crystal; symmetry; system; method; result; measured
c-boron arsenide; -; [111] axis strained uniaxially by +3%; DFT-PBEsol; "lattice constant a 4.808 Å; density 5.127 g/cm³; mean distance to the nearest neighbour 2.072 Å; shortest distance from B to its first shell of neighbours 2.072 Å; longest distance from B to its first shell of neighbours 2.113 Å; mean transverse strain -0.275 %"; "unstrained BAs (F-43m): density = 5.22 g/cm³; unstrained BAs (cubic, F-43m): a = 4.777 Å (298 K)"
Ga2AlBN4; P-42m; (001) biaxial strain, ε = +2.25%; DFT-PBEsol; "lattice constant a 4.349 Å; lattice constant c 4.141 Å; density 4.946 g/cm³; mean distance to the nearest neighbour 1.755 Å; shortest distance from Al to its first shell of neighbours 1.906 Å; longest distance from Al to its first shell of neighbours 1.906 Å"; -
wurtzite zinc sulfide; P6_3mc; (0001) biaxial strain, ε = +1%; DFT-PBEsol; "lattice constant a 3.816 Å; lattice constant c 6.163 Å; density 4.163 g/cm³; mean distance to the nearest neighbour 2.325 Å; shortest distance from Zn to its first shell of neighbours 2.325 Å; longest distance from Zn to its first shell of neighbours 2.330 Å"; unstrained ZnS (wurtzite 2H, P63mc): a = 3.82, c = 6.26 Å (synthetic), density = 4.09 g/cm³ (X-ray density)
A15 Ta3Sb; -; -; DFT-PBEsol; "lattice constant a 5.242 Å; density 15.32 g/cm³; mean distance to the nearest neighbour 2.698 Å; mean distance from Sb to its 12 nearest neighbours 2.930 Å"; a = 5.274 Å (295 K, powder XRD)
rocksaline MgMoN2; -; at 16 GPa; DFT-PBEsol; "lattice constant a 2.851 Å; lattice constant c 10.29 Å; density 6.799 g/cm³; mean distance to the nearest neighbour 2.085 Å; shortest distance from Mg to its first shell of neighbours 2.097 Å; longest distance from Mg to its first shell of neighbours 2.097 Å"; MgMoN2 (P63/mmc) at ambient pressure: a = 2.924 Å (powder XRD)
VFeSb; F-43m; at 6 GPa; DFT-PBEsol; "lattice constant a 5.663 Å; density 8.360 g/cm³; mean distance to the nearest neighbour 2.452 Å; shortest distance from Fe to its first shell of neighbours 2.452 Å; longest distance from Fe to its first shell of neighbours 2.452 Å; change in volume -3.083 %"; VFeSb (MgAgAs type (half-Heusler), F-43m) at ambient pressure: a = 5.823 Å
rhombohedral aluminum carbide; -; (0001) biaxial strain, ε = +0.5%; DFT-PBEsol; "lattice constant a 3.354 Å; lattice constant c 24.95 Å; density 2.951 g/cm³; mean distance to the nearest neighbour 1.969 Å; shortest distance from Al to its first shell of neighbours 1.919 Å; longest distance from Al to its first shell of neighbours 2.177 Å"; "unstrained Al4C3 (D7_1, R-3m): a = 3.338, c = 25.117 Å; unstrained Al4C3 (hexagonal, R-3m): density = 2.99 g/cm³"
antifluorite Li2Te; Fm-3m; -; DFT-PBEsol; "lattice constant a 6.447 Å; density 3.507 g/cm³; mean distance to the nearest neighbour 2.792 Å; mean distance from Li to its 4 nearest neighbours 2.792 Å"; a = 6.5 Å (fluorite, X-ray diffraction), density = 3.39 g/cm³ (fluorite, X-ray)
calcium hexaboride (CaB6); Pm-3m; -; DFT-PBEsol; "lattice constant a 4.127 Å; density 2.478 g/cm³; mean distance to the nearest neighbour 1.858 Å"; a = 4.144 Å (CaB6 type), density = 2.43 g/cm³ (theoretical density)
NaInS2; R-3m; -; DFT-PBEsol; "lattice constant a 3.800 Å; lattice constant c 19.89 Å; density 4.044 g/cm³; mean distance to the nearest neighbour 2.694 Å; mean distance from In to its 6 nearest neighbours 2.634 Å"; a = 3.803, c = 19.89 Å (α-NaFeO2 type, X-ray diffraction)
InGaN2; P-4m2; -1.2% uniaxial strain along [001]; DFT-PBEsol; "lattice constant a 3.350 Å; lattice constant c 4.719 Å; density 6.665 g/cm³; mean distance to the nearest neighbour 2.012 Å; shortest distance from Ga to its first shell of neighbours 1.972 Å; longest distance from Ga to its first shell of neighbours 1.972 Å"; -
MgZn2O3; I-4m2; -; DFT-PBEsol; "lattice constant a 3.242 Å; lattice constant c 13.52 Å; density 4.744 g/cm³; mean distance to the nearest neighbour 1.972 Å; shortest distance from Zn to its first shell of neighbours 1.977 Å; longest distance from Zn to its first shell of neighbours 1.980 Å"; -